First-principles data

| Compound | Space group | System | Functional | Remark | Result | lab value |
|---|---|---|---|---|---|---|
| Co1 Ga1 Mn2 | No. 216 | ε_biax = +3.6% in the (001) plane, all other strains zero | PBEsol | doubtful | magnetization M 0.50 μB/atom | unstrained Co1 Ga1 Mn2 (F-43m): saturation moment per atom = 0.495 μB (polycrystal, 5 K, SQUID) |
| ordered Cd₀.₈Mg₀.₂S₀.₈Te₀.₂ | No. 119 | - | PET-MAD-S 1.6 (machine-learned potential) | - | volume per atom 26.5 Å3/atom | - |
| Ag1 As1 Au1 O8 P1 Sr2 | No. 38 | - | r2SCAN+D3(BJ) | - | effective mass of electrons 0.41 m_0 | - |
| Au1 Sn1 Zr6 | No. 200 | - | r2SCAN+D3(BJ)+SOC | - | density of states within about 0.2 eV of the Fermi energy 0.525 states/eV per atom | - |